First-principles data

LaCr4Se8 in R-3m, vanadium at the Cr position (site 2 of 2), sublattice concentration 1/8 by PET-OMat-S (machine-learned potential) → substitution energy -0.41 eV
Y3Sc5N8 in Cm, neutral point defect N_i, supercell of 32 atoms by HSE06 → computed gap between filled and empty levels 0.000 eV
La2AsTe in Pmmn by PBEsol → elastic Debye temperature 246.0 K
L10 AuCu by LDA → density of states within about 0.4 eV of the Fermi level 0.295 states/eV per atom
In3Al4As4Sb3 in P1, neutral point defect Sb_In (next to 4 Sb), vs. pure elements, 42 atoms/cell by HSE06 (remark: doubtful: it includes the strain energy of another functional's geometry) → formation energy 1.65 eV
PbSn3S4 in Pm by SOGGA → hole mass (harmonic mean over directions) 0.166 m_e
Sn3Pt2S10 in P-3m1, neutral point defect Sn_Pt, vs. pure elements, 45 atoms/cell by PET-OMat-S+D3(BJ) (machine-learned potential) → formation energy -0.26 eV
Na2HSI in P2_1/m, point defect P_S, sublattice concentration 1/8 by HSE06 → lattice constant a 7.247 Å, lattice constant b 4.563 Å, lattice constant c 7.851 Å, mean distance from the doped site to its nearest neighbour 1.429 Å, change in volume per atom 0.908 %
TaNb5As2P4 in P1, neutral point defect V_As (site 1 of 2), vs. pure elements, 48 atoms/cell by rev-vdW-DF2 (remark: doubtful: it includes the strain energy of another functional's geometry) → formation energy 3.80 eV
RhNi4Cu4 in I4/mmm by PBEsol+DMFT → largest lasting moment of a d shell in the paramagnet 0.286 μB, largest instantaneous moment of a d shell 1.172 μB, mass enhancement of the quasiparticles 1.871
MgMnIn4Se8 in R3m, S substituting for Se (next to 3 In and 1 Mg), 1 in 16 by LDA (remark: not the ground state; doubtful: it includes the strain energy of another functional's geometry) → substitution energy -0.39 eV
ordered Hf0.75Ti0.25Te2, two-dimensional crystal by HSE12 → ionization energy 4.89 eV
HfZr2C3, (10-10) film, about 11 Å thick ({211} on the underlying cubic axes), with Ge for the outermost C by HSE06 → computed band gap 0.00 eV
tetragonal Pt3Al in P4/mbm by PET-OMat-S (machine-learned potential) → formation energy -0.70 eV/atom; vs lab value: formation enthalpy -280 kJ/mol (quoted from the de Boer 1988 and Pretorius 1991 compilations)
CrBr2 in P42/mnm, (001) surface, 3.7 Å film by HISS → ionization energy 7.40 eV
(1 1 0) Pd4Au5 surface in I4/mmm, 12.0 Å slab by LDA → work function 5.66 eV
(1 0 0) LaNiGe3 surface in I4mm, 6.6 Å slab by HISS → work function 3.97 eV
In4Ga3Sb7 in Cm, neutral Ga vacancy (site 1 of 3), 42-atom cell, from the pure elements by r2SCAN (remark: doubtful) → formation energy 2.55 eV
Ta8Pd in I4/mmm, (100) surface, 4.8 Å film by HISS → work function 3.68 eV
Nb3TiC2Ge2 in P3m1, neutral point defect Ti_i, vs. pure elements, 32 atoms/cell by r2SCAN+SOC (remark: doubtful: it includes the strain energy of another functional's geometry) → formation energy 1.72 eV
YCo4Ni8 in C2/m, neutral point defect V_Ni (14-fold site), supercell of 26 atoms by PBEsol+DMFT → largest lasting moment of a d shell in the paramagnet 1.011 μB, largest instantaneous moment of a d shell 1.643 μB
Ca2TiIr3 in P63/mmc, neutral Ti vacancy, 36-atom cell, from the pure elements by PET-OMAD-S (machine-learned potential) → formation energy 3.42 eV
CdHgZn2Te2Se2 in Pm by GAM → shear modulus (Hill average) 15.36 GPa, Young's modulus (Hill average) 40.07 GPa, highest zone-centre vibration of the computed cell 162.6 cm⁻¹, energy of mixing from CdHgZn2Te4 and CdHgZn2Se4 in the Pm structure 11.04 meV/atom, Poisson's ratio (Hill average) 0.304, longitudinal speed of sound in a polycrystal 3.120 km/s
Sc3Zr in P-6m2 by PBEsol → formation energy 0.00 eV/atom
ZrTaNb4N6 in P3m1, neutral Nb vacancy (site 2 of 4), 48-atom cell by HSE06 → density of states within about 0.4 eV of the Fermi level 0.217 states/eV per atom
Sc2CS in P63/mmc, (11-20) surface, 8.5 Å film by PBEsol → ionization energy 4.00 eV
Ta2CrSe6 in C2/m, two-dimensional crystal, N = 2 layers by MGGAC → density of states within about 0.2 eV of the Fermi level 0.291 states/eV per atom, spin polarisation near the Fermi level -46.62 %, largest spin moment on one atom 2.947 μB
(0 0 1) SrGeN2 surface in P2_1/c, 10.5 Å slab by r2SCAN → electron affinity 1.54 eV
Hf4ZrRh in P4/mmm by r2SCAN → lattice constant a 3.225 Å, lattice constant c 11.89 Å, density 12.19 g/cm³, mean distance to the nearest neighbour 2.961 Å, shortest distance between two atoms 2.808 Å
In2Ga4BP7 in Cm, point defect Si_In (site 2 of 2), sublattice concentration 1/4 by PBEsol (remark: doubtful: it relaxed to a cell whose proportions differ from the given one's by over 8%) → substitution energy 0.43 eV
Cr2CoGaO6 in R3, point defect Ni_Co, with 25% nickel by PBEsol+U → net spin moment of the cell 25 μB, largest spin moment on one atom 2.433 μB
Ca2Sc3InO8 in Cm by SevenNet-0 (machine-learned potential) → formation energy -3.06 eV/atom